Y2GaN3 (P3m1); AM05; mh* (harmonic average over directions) 2.245 m_0
Li2PbGeS4 (I-4, no. 82), (001) plane strained biaxially by -1%; PBE+D3(BJ); electron effective mass m* 0.89 m_0
CaSn (Cmcm, no. 63), ε_[001] = -2%, uniaxial; GGA-PBE; largest Ca–ligand distance in the first coordination shell 3.805 Å; mean transverse strain ε_trans 0.515 %
HfTi3O8 (C222), +1.2% uniaxial strain along [010]; GGA-PBE; electron effective mass m* 0.68 m_0
Cs2Cu2TiSe4 (P4_2/mcm, no. 132); r²SCANh; calculated band gap 2.2 eV
Ga4Al2P5As (Pmm2, no. 25); r²SCAN; average volume per atom 21 Å³/atom
Hf4TiCN4 (R3m); GGA-PBE; near-Fermi-level density of states (DOS, window half-width ≈ 0.2 eV) 0.307 states/eV per atom
Sr4MoMn3O12 (P4/mmm); r²SCAN; maximum local spin moment 3.710 Bohr magnetons
BaSn3O4 (Cm), at 2 GPa; rev-vdW-DF2; calculated band gap 0.8 eV
wurtzite aluminum antimonide; SevenNet-0 (machine-learned potential); Voigt–Reuss–Hill shear modulus 17.52 GPa; Hill Young's modulus EH 47.10 GPa; C11 74.06 GPa; C12 39.95 GPa; C13 36.03 GPa; C33 79.92 GPa; vs experimental value: AlSb (F-43m): shear modulus = 31.9 GPa; AlSb (zincblende, F-43m): Young's modulus = 79.4 GPa (isotropic polycrystal average)
α-HGaO2, ε_[010] = -0.75%, uniaxial; GGA-PBEsol; electron effective mass m* 0.29 m_0
Sn2CSiO8 (C2); GGA-PBEsol; calculated minimum direct energy gap 2.455 eV
perovskite lanthanum lutetium oxide; r²SCAN; electron effective mass m* 2.04 m_0
CoZnO3 (R-3, no. 148), ε_[0001] = -0.5%, uniaxial; MACE-MPA-0 (machine-learned potential); strain energy 0.124 meV per atom; longitudinal stress in uniaxial tension (+) or compression (−) -0.838 GPa
HfZrTi2O8 (Pm, no. 6), (001) plane strained biaxially by +0.8%; GGA-PBE; largest Hf–ligand distance in the first coordination shell 2.079 Å; strain perpendicular to the (001) plane -1.237 %
LuInO3 (Pnma, no. 62); GGA-PBE; ΔHf -2.5 eV atom⁻¹
BaCaRu2O6 (Imm2); r²SCAN; total magnetic moment per atom 0.4 μB/atom
HfSnSSe3 (P3m1, no. 156), (0001) plane strained biaxially by +1%; MACE-MPA-0+D3(BJ) (machine-learned potential); average volume per atom 25 Å³/atom
In3PNSb (Imm2, no. 44); PBE+D4; average volume per atom 25 Å³/atom
Nb4AsP3 (Cc, no. 9), Cc configuration, 38% heteroatomic pairs; PET-MAD-S 1.6 (machine-learned potential); total energy with respect to the C2-ordered phase -5.612 meV per atom
SbBP2 (P3m1, no. 156); PET-MAD-S 1.6 (machine-learned potential); ΔHf 0.2 eV atom⁻¹
CoNi (Pm-3m, no. 221); GGA-PBEsol; volumetric mass density 9.278 g/cc; average nearest-neighbour interatomic distance 2.391 Å; lattice parameter a 2.761 Å; average nearest-neighbor distance at the 8-coordinate Ni site 2.391 Å
Mn3Pt3SbP2 (P-6); GGA-PBE; ΔHf -0.2 eV atom⁻¹
HfNb2TiO8 (Pm, no. 6); r²SCAN; shortest bond length from O to its first coordination sphere 1.949 Å; largest O–ligand distance in the first coordination shell 2.105 Å
WRh (Pm-3m, no. 221), lattice fixed to that of WMo; PET-OMat-S (machine-learned potential); C11 -44.21 GPa; C12 331.9 GPa; C44 32.85 GPa
Ge2Si3 (R-3m, no. 166), (11-20) plane strained biaxially by +3%; Tersoff (force field); average volume per atom 22 Å³/atom
GaAlN2 (P3m1, no. 156), P3m1 configuration, 38% heteroatomic pairs; SevenNet-0 (machine-learned potential); average volume per atom 11 Å³/atom
sphalerite-type cadmium telluride; PET-OMAD-S (machine-learned potential); average volume per atom 34 Å³/atom; vs experimental value: volume = 34.01 Å³/atom (diffraction)
CaNiIn4 (Cmcm, no. 63); GGA-PBE; total magnetic moment per atom 0.0 μB/atom
HfW2N3 (P2/m), on the lattice of HfNb2N3; GGA-PBE; near-Fermi-level density of states (DOS, window half-width ≈ 0.4 eV) 0.519 states/eV per atom
Hf4Zr3C3N4 (I4mm, no. 107), ε_[100] = -2%, uniaxial; PET-MAD-S 1.6 (machine-learned potential); strain energy 5.327 meV per atom; longitudinal stress in uniaxial tension (+) or compression (−) -6.950 GPa
WMoP2I2 (Pmc2_1, no. 26); rev-vdW-DF2; average volume per atom 22 Å³/atom